Relaxed structures from a DFT study of In2O3 (Ia-3) with Sb on 6.25% of the In sites (1.9×10²¹ cm⁻³); periodic array of neutral dopants, site beside 6 O, at the undoped r2SCAN lattice

They can include metastable forms, forms that only their symmetry keeps from distorting, and reference structures, such as a clean host or a free molecule. Many lattices were held, and may come from another functional.

A doped cell (In15SbO24), relaxed in r2SCAN on the undoped crystal's lattice:
{"group": "C2", "cell": {"a": 14.364, "b": 10.157, "c": 10.157, "beta": 135.0}, "sites": [["In", "2a", 0, 0.4666, 0], ["In", "2b", 0, 0.0336, 0.5], ["In", "2b", 0, 0.5335, 0.5], ["In", "4c", 0.0329, 0.2516, 0.7819], ["In", "4c", 0.0345, 0.7486, 0.2855], ["In", "4c", 0.2472, 0.5014, 0.9652], ["In", "4c", 0.248, 0.7526, 0.7486], ["In", "4c", 0.2484, 0.2483, 0.7494], ["In", "4c", 0.249, 0.5003, 0.4647], ["O", "4c", 0.1091, 0.8824, 0.513], ["O", "4c", 0.1096, 0.3822, 0.705], ["O", "4c", 0.1097, 0.6185, 0.2048], ["O", "4c", 0.1128, 0.1208, 0.0157], ["O", "4c", 0.1169, 0.6544, 0.7567], ["O", "4c", 0.1179, 0.154, 0.4775], ["O", "4c", 0.1181, 0.3454, 0.2577], ["O", "4c", 0.1196, 0.8455, 0.9763], ["O", "4c", 0.1536, 0.3918, 0.0221], ["O", "4c", 0.1537, 0.1095, 0.7858], ["O", "4c", 0.1555, 0.6097, 0.5242], ["O", "4c", 0.1575, 0.8879, 0.29], ["Sb", "2a", 0, 0.9689, 0]]}

A doped cell (15 In, 24 O and 1 Sb atoms), relaxed in r2SCAN on the undoped crystal's lattice:
40
Lattice="-5.0784 5.0784 5.0784 5.0784 -5.0784 5.0784 5.0784 5.0784 -5.0784" pbc="T T T"
In 2.872 5.072 -2.516
O 6.037 1.406 -1.349
O 4.119 3.64 -1.316
O 1.407 1.287 -0.951
O 3.681 6.401 -0.996
In 7.609 2.212 -0.041
In 2.552 2.861 0.003
In 5.085 5.063 -0.001
O 3.664 1.32 0.957
O 1.422 6.425 0.958
O -0.928 1.383 1.287
O 0.98 3.64 1.32
O 1.31 -0.95 1.383
O 6.449 0.957 1.399
O 3.752 4.092 1.436
O -1.326 6.014 1.407
In 5.096 2.51 2.169
In -0.018 7.586 2.213
In 2.884 0.003 2.529
In 2.192 5.072 2.51
In 5.095 -2.516 2.849
In 0.026 2.529 2.861
O 1.343 0.957 3.641
O -1.293 4.096 3.641
O 3.694 6.156 3.552
O 6.424 -0.996 3.657
O 4.115 1.436 3.729
O 6.18 3.551 3.671
O 3.664 -1.317 4.096
O 1.459 3.728 4.092
Sb 5.036 5.012 5.013
In 5.087 -0.001 5.061
In 2.533 2.169 5.073
In -2.493 2.849 5.072
In 0.023 5.061 5.064
O 1.43 -1.349 6.014
O 3.576 3.671 6.156
O 0.981 1.399 6.426
O -0.973 3.657 6.401
In 2.235 -0.041 7.587
